DFT results

[r2SCAN+rVV10] K2Ag2ZrTe4 in No. 21: net magnetic moment μ = 0.00 Bohr magnetons per atom
[r2SCAN meta-GGA] K2NiF4-type Rb2ZnF4: E_form = -2.86 eV per atom
[r2SCAN+rVV10] CaNi2As2 in No. 139: V/N = 16.1 Å³ per atom
[r2SCAN meta-GGA] CaY2CF4 in No. 166: calculated minimum direct energy gap = 1.89 eV
[r2SCAN meta-GGA] NbIO6 in No. 148: net magnetic moment μ = 0.00 Bohr magnetons per atom
[G₀W₀@r2SCAN, with the vacuum from r2SCAN] LiNbO3-type ZnSnO3 in R3c, (11-20) surface: IP (G0W0) = 9.11 eV, E_vac − E_CBM (G_0W_0) = 5.54 eV
[GLLB-SC] TlTeF5 in No. 62: calculated difference between the direct and fundamental band gaps (GLLB-SC) = 0.33 eV
[DFT (PBE)] SrY4In5 in No. 123: E_form = -0.49 eV per atom
[r2SCAN meta-GGA] Si: the Si(001) surface with 1 B, 1 Ge and 1 Si added, structure 4cddc2: energy relative to the starting structure = -2.15 eV
[DFT (PBE)] ThRuSi (0 0 1) in No. 129: electron work function = 2.31 eV
[r2SCAN+rVV10] PbAuBr3 in No. 14: E_form = -0.64 eV per atom
[r2SCAN+U] Na2MoO4 in No. 63: E_form = -2.12 eV per atom; vs experiment: Na2MoO4 (Fd-3m): formation enthalpy = -1468 kJ/mol (298.15 K, solution calorimetry)
[DFT (PBE)] LaN2 in No. 140: ρ = 6.44 g/cm3, ΔE vs. competing phases = 443 meV/atom, cohesion energy = 5.35 eV per atom, total density of states (TDOS) at EF = 1.07 per eV per atom
[band alignment in G0W0 (on r2SCAN's bands)] Li8HgCd3Cl16 (4 0 1) in No. 47: IP (G0W0) = 8.54 eV, electron affinity χ of the lowest-energy surface from G_0W_0 = 3.15 eV
[r2SCAN meta-GGA] Ba2LuCu3O6 in No. 123: net magnetic moment μ = 0.00 Bohr magnetons per atom
[VASP (PBE-TS)] microporous SiO2 (IZA code ATO) at 402 K under a pressure of 4 bar, pure Xe: intracrystalline diffusion barrier = 0.642 RT, decimal logarithm of the adsorption Henry coefficient in mmol·g⁻¹·bar⁻¹ = 0.792
[r2SCAN meta-GGA] MgSc3W6N12 in P312: K0 = 270 GPa
[r2SCAN meta-GGA] BeAl2O4 in Fd-3m: ρ = 3.71 g/cm3, ΔE vs. competing phases = 54 meV/atom, cohesion energy = 6.37 eV per atom; vs experiment: BeAl2O4 (Pnma): density = 3.76 g/cm³
[our DFT code (PBEsol)] HfO2: the (−111) surface of monoclinic HfO2 with 2 F and 2 H added, and 1 O removed, structure cba01d: energy relative to the starting structure = -2.49 eV
[the study of doping limits (r2SCAN, against HSE06's band edges)] MgGeAs2 in I-42d: upper limit of the Fermi level under n-type doping, measured down from the CBM = 0.10 eV, E_pin(p-type) − E_VBM = 0.13 eV, max(n-type doping limit below CBM, p-type doping limit above VBM) = 0.13 eV
[PBEsol ΔSCF, scaled to measurement] fluorite CaF2: first 4f-to-5d absorption energy E_abs of Ce(III) = 4.00 eV, Ce³⁺ 5d → 4f emission band position = 3.91 eV
[DFT (PBE)] CsCl-type YAg (1 1 0): surface energy γ = 0.98 J/m2
[DFT (PBE)] B2 ScIr (2 1 1): surface energy γ = 2.03 J/m2
[RPBE] SrCuSi (10-13) in No. 194: dissociative adsorption barrier of gas-phase NH3 (RPBE) = 0.28 eV, RPBE activation energy for NH3* dissociation = 0.94 eV, RPBE transition-state energy for NH3 dissociation = 0.28 eV, DFT-RPBE adsorption energy Ead of molecularly adsorbed NH3 = -0.66 eV, dissociative chemisorption energy of NH3 with fragments on neighbouring sites at the RPBE level = -1.22 eV